PbZnS₂ (Pmn2₁), at a pressure of 2 GPa by HSEsol → calculated bandgap energy 0.76 eV
cubic BaSi₂, (001)-plane biaxial strain: -2.4% by r²SCAN → energy relative to the unstrained structure 9.636 meV atom⁻¹, average of the two in-plane principal stresses (tension taken as positive) -2.574 GPa
Ag₂ZnPbTe₄ (I-4) by LDA → atomic volume 31.2 Å³ per atom
BaSbH (R3m) by GGA-PBEsol (remark: doubtful: the gap is so narrow that the bands may be inverted) → electron band mass 0.36 m0
TaNbCo6Al4 (I4/mmm) by r²SCAN+rVV10 → E_form -0.37 eV atom⁻¹
Au2SiS3 (Cmc21) by MACE-MPA-0+D3(BJ) (machine-learned potential) (remark: doubtful: it relaxed to a cell whose proportions differ from the given one's by over 8%; without LO-TO splitting) → top zone-centre optical mode 488 cm-1
HfZrCu (P4/nmm) by HSE → calculated bandgap energy 0.00 eV
TiNbAu (P4/nmm) by HSE → atomic volume 17.1 Å³ per atom
body-centered cubic V by MS-PBEl → calculated bandgap energy 0.00 eV [lab value: band gap 0 eV (a metal, no gap)]
Ca₂Ir (Fm-3m) by SCAN (remark: doubtful: it includes the strain energy of another functional's geometry) → E_form -0.25 eV atom⁻¹
CaNiSiGe₂ (I4mm) by HSE → density of states within about 0.2 eV of the Fermi energy 0.261 states/eV per atom
Y3CdAl3Ge2 (P-62m) by r²SCAN → atomic volume 20.9 Å³ per atom